Computed values

crystal & symmetry & system & theory & result & expt. \\
\hline
LiBO$_2$ & Pna2$_1$ & - & a learned potential, harmonic, on a structure that the potential relaxed and DFT didn't & lowest zone-center optical phonon frequency (MLIP, imaginary shown as negative) 256 1/cm; highest Γ-point phonon frequency without LO-TO splitting (machine-learning potential) 1150 1/cm; lowest cell-doubling zone-boundary phonon frequency (MLIP, imaginary modes shown as negative) 164 1/cm; most negative phonon frequency (MLIP, 0 if no imaginary modes) 0 1/cm; highest phonon frequency from a machine-learned interatomic potential 1275 1/cm; average phonon frequency from a machine-learning interatomic potential 630 1/cm & - \\
RbSb(PF$_6$)F$_3$ & R3m & gap: G0W0 & the Bethe-Salpeter equation (on r²SCAN's bands, from G0W0's gap) & calculated excitation energy of the lowest bright exciton (using the G0W0 quasiparticle gap) 7.31 eV & - \\
LaTcN$_3$ & Pm$\bar{3}$m & - & r²SCAN+rVV10 & calculated energy gap 0.00 eV & - \\
LiLaBr$_4$ & I4$_1$/a & - & r²SCAN+rVV10 & dn_avg/dP 17.40 10⁻³ per GPa; maximum acousto-optical figure of merit n⁶p²/(ρv³) for longitudinal sound waves 19.56 10⁻¹⁵ s³/kg; maximum Brillouin figure of merit n⁷p²/(ρv) 277 10⁻⁹ m² s/kg & - \\
RbHgGeF$_7$ & Cmcm & - & r²SCAN & magnetic moment 0.00 μ_B/atom & - \\
LiScZrRu & F$\bar{4}$3m & - & linear response in PBEsol & electron-phonon coupling constant λ 0.42 & - \\
CaYNiH5 & Imm2 & - & r²SCAN & energy relative to competing phases 32 meV/atom; electronic density of states at the Fermi level N(E$_F$) 0.20 per eV per atom & - \\
RaPdHgIn$_2$ & I4mm & - & r²SCAN+rVV10 & volume per atom 27.2 Å3/atom & - \\
AgHgNO$_3$ & P$\bar{6}$m2 & - & HSE06+D3 & calculated direct band gap 2.96 eV; mass per unit volume 6.76 g/cm³; energy relative to competing phases 134 meV/atom & - \\
RbPH$_2$S$_4$ & Fdd2 & - & r²SCAN & r2SCAN high-frequency relative permittivity 3.34 & - \\
PbIn$_2$Se$_4$ & Cccm & - & an optimally tuned hybrid (PBE-based, with a spin-orbit correction) & calculated direct–fundamental bandgap difference (optimally tuned hybrid functional) 0.02 eV & - \\
LuScW$_2$N$_6$ & C2/c & - & r²SCAN & high-frequency dielectric constant 7.12 & - \\
1T-NbTe$_2$ & P$\bar{3}$m1 & - & r²SCAN+rVV10 & hyperbolic bandwidth 0.00 eV; chroma C* 5; CIE L* 66; color coordinate a* 5; CIELAB yellow-blue coordinate b* 2; lowest principal plasma energy 1.40 eV & - \\
Ba$_3$LaCu$_8$P$_{15}$ & C2/c & temperature: 300 & Boltzmann equation in PET-MAD, on a structure that the potential relaxed and DFT didn't & proportion of lattice thermal conductivity due to interband phonon tunnelling at 300 K (Boltzmann transport, machine-learned interatomic potential) 12 %; Γ$_{4ph}$/Γ$_{total}$ of heat-carrying modes (300 K, BTE, ML potential) 10 %; MLIP-BTE mean free path Λ$_{50}$ at 50% thermal conductivity accumulation at 300 K 55.3 nm & - \\
NaAlSiO4 & P1 & - & r²SCAN, on the structure from r²SCAN+rVV10, of the electrons alone, at long wavelengths & r2SCAN refractive index 1.498; r²SCAN-calculated refractive index anisotropy Δn 0.023 & NaAlSiO4 (nepheline, P63): size of the birefringence 0.004; NaAlSiO4 (nephelite, P63): refractive index 1.54 (at 589 nm, single value for birefringent crystal) \\
Ti2AlN & P63/mmc & - & PBEsol, quasi-harmonic to first order & α$_L$ (directional mean, 300 K, PBEsol) 7.4 ppm/K; DFT-PBEsol average linear TEC in the range 300–1000 K 8.7 ppm/K; average Grüneisen parameter at 300 K (PBEsol) 1.39 & linear thermal expansion coefficient 8.8 10⁻⁶/K (polycrystal, 298 to 1573 K, dilatometry) \\